Simulation summary

Q: What does DD-RSH-CAM with spin-orbit coupling give for BaSeO3 (R3m)?
A: The computed band gap is 5.1 eV.

Q: What does HSE06 give for Ru₂OsAl₆ (C222)?
A: The computed band gap is 0.8 eV.

Q: What does HSE06 give for BeSnSb₂ (P4̄m2)?
A: The computed band gap is 0.0 eV.

Task: estimate the PBEsol result for fluorite-type copper dialuminide.
Answer: computed band gap 0.0 eV
In the lab, CuAl2 (CuAl2 type, I4/mcm) shows a band gap of 0 eV (a metal, no gap).

Q: What does r2SCAN+rVV10 give for CuSiTe₂ (C2/m)?
A: The computed band gap is 0.0 eV.

Q: What does HSE06 give for π-ytterbium borate?
A: The computed band gap is 4.7 eV.

Q: What does HSE06 give for Si₃B₂C₆ (R3̄c)?
A: The computed band gap is 2.3 eV.

Task: estimate the HSE06 result for magnesium cyanamide (R3̄m).
Answer: computed band gap 5.0 eV

Q: What does HSE06 give for LaBiO₄ (Cmc2₁)?
A: The computed band gap is 2.4 eV.

Task: estimate the HSE06 result for ordered Ga₁.₅Al₀.₅O₃ (R3).
Answer: computed band gap 5.2 eV
Experiment gives Ga1.5Al0.5O3 (alloy, monoclinic beta, C2/m) a band gap of 5.15 eV (film, XPS energy loss onset).

Task: estimate the DD-r2SCANH with spin-orbit coupling result for RaPbF₆ (P2₁/c).
Answer: computed band gap 7.1 eV

Q: What does PBEsol give for RuBe₂Al₄ (Cmmm)?
A: The computed band gap is 0.0 eV.

Q: What does HSEsol give for CsSn₃SiB₇N₇F₁₁ (P1)?
A: The computed band gap is 5.2 eV.

Q: What does HSE06 give for K₂SnTeO₆ (R3)?
A: The computed band gap is 4.4 eV.

Task: estimate the r²SCAN result for Ni₁₄BeGe₅ (P4/nmm).
Answer: computed band gap 0.0 eV

Task: estimate the HSE06 result for Ir₂Si₃Te₃ (R3̄).
Answer: computed band gap 1.5 eV

Q: What does HSE06 give for SrW6Br6Cl8 (R-3)?
A: The computed band gap is 4.3 eV.

Q: What does HSE06 give for Sr₄Re₆O₁₉ (Pn3̄)?
A: The computed band gap is 0.0 eV.

Task: estimate the HSE06 result for Ba₄Si₄C₃ (P2₁).
Answer: computed band gap 1.1 eV

Task: estimate the HSE06 result for CoRhSe₃ (R3̄).
Answer: computed band gap 0.1 eV

Task: estimate the G0W0 with spin-orbit coupling result for ordered Mg₀.₅Zn₀.₅As (Pca2₁).
Answer: computed band gap 1.1 eV

Task: estimate the r2SCAN+rVV10 result for Ba₃ScSbTeS₃ (P3̄).
Answer: computed band gap 0.7 eV

Task: estimate the GW (G0W0 from r2SCAN) result for Cs₃GaO₃ (P2₁/c) (start: r²SCAN).
Answer: computed band gap 4.7 eV

Task: estimate the HSE06 result for ordered HgAs₁.₅P₀.₅ (P2₁).
Answer: computed band gap 1.1 eV